First-principles data

GGA-PBEsol gives InGaNAs (No. 156) a cell parameter a of 3.623 angstrom, a unit-cell parameter c of 6.578 angstrom, a calculated density of 6.074 g/cm^3, a mean nearest-neighbour (NN) spacing of 2.239 angstrom and a shortest interatomic distance of 2.141 angstrom.
GGA-PBE gives Hg2ZnS2Se (No. 156) a cell parameter a of 4.157 angstrom, a unit-cell parameter c of 10.35 angstrom, a calculated density of 6.533 g/cm^3, a mean nearest-neighbour (NN) spacing of 2.519 angstrom and a shortest interatomic distance of 2.476 angstrom.
GGA-PBE gives a gallium-on-zinc substitution (GaZn) (site 2 of 2) in MgZn2O3 (No. 186) (substitution level 1/12) a cell parameter a of 3.302 angstrom, a unit-cell parameter c of 15.76 angstrom, an average bond length at the dopant site (4 nearest neighbors) of 1.915 angstrom and a volume change per atom of 0.638 %.
GGA-PBEsol predicts that ZrTiNbN3 (Imm2) has a cell parameter a of 3.095 angstrom, a b of 4.387 angstrom, a unit-cell parameter c of 9.331 angstrom, a calculated density of 7.182 g/cm^3, a mean nearest-neighbour (NN) spacing of 2.157 angstrom and a shortest interatomic distance of 2.112 angstrom.
In the lab, GeO2 (P42/mnm) shows a = 4.396 Å (298 K, X-ray powder diffraction). GGA-PBEsol predicts that argutite (germanium oxide) has a cell parameter a of 4.430 angstrom and a unit-cell parameter c of 2.886 angstrom.
GGA-PBEsol predicts that an indium-on-silicon substitution (InSi) (site 4 of 4) in Ir2PtPdSi4 (No. 6) (25% In doping) has a cell parameter a of 5.600 angstrom, a b of 3.465 angstrom, a unit-cell parameter c of 6.409 angstrom, an average bond length at the dopant site (8 nearest neighbors) of 2.724 angstrom and a volume change per atom of 8.001 %.
GGA-PBEsol predicts that ordered Cd0.5Hg0.5S (No. 8) (at a (10-10) biaxial strain of -2.4%) has a cell parameter a of 7.389 angstrom, a b of 4.050 angstrom and a unit-cell parameter c of 6.588 angstrom.
GGA-PBE gives WIrO4 (No. 14) a cell parameter a of 5.650 angstrom, a b of 4.836 angstrom, a unit-cell parameter c of 5.656 angstrom, a calculated density of 10.78 g/cm^3, a mean nearest-neighbour (NN) spacing of 1.972 angstrom and a lattice parameter β (conventional cell) of 118.7 degrees.
GGA-PBEsol predicts that a lead-on-aluminum substitution (PbAl) in aluminum arsenide (No. 44) (-1.5% biaxial strain in the (110) plane, 1/16 doping) has a cell parameter a of 3.957 angstrom, a b of 4.131 angstrom, a unit-cell parameter c of 5.596 angstrom, an average bond length at the dopant site (4 nearest neighbors) of 2.733 angstrom and a volume change per atom of 1.773 %.
GGA-PBEsol predicts that a strontium-on-lanthanum substitution (SrLa) (next to 3 Au and 4 Pt) in La2PtAu (No. 38) (25% Sr doping) has a cell parameter a of 4.721 angstrom, a b of 3.988 angstrom, a unit-cell parameter c of 10.89 angstrom, an average bond length at the dopant site (7 nearest neighbors) of 3.142 angstrom and a volume change per atom of 0.950 %.
GGA-PBEsol predicts that S substituting for I in Cs3RbBr2I2 (R-3m) (1 in 8) has a cell parameter a of 5.123 angstrom, a unit-cell parameter c of 51.05 angstrom, an average bond length at the dopant site (6 nearest neighbors) of 3.618 angstrom and a volume change per atom of -1.488 %.
When GaSe (P63/mmc) is measured, a = 3.755 Å (β (GaS type), β assignment uncertain) and the density is 5.03 g/cm³ (hexagonal). PBE+D3(BJ) predicts that β-gallium(II) selenide (No. 194) has a cell parameter a of 3.770 angstrom, a unit-cell parameter c of 15.98 angstrom, a calculated density of 5.019 g/cm^3, a mean nearest-neighbour (NN) spacing of 2.460 angstrom and an average spacing between adjacent layers of 7.992 angstrom.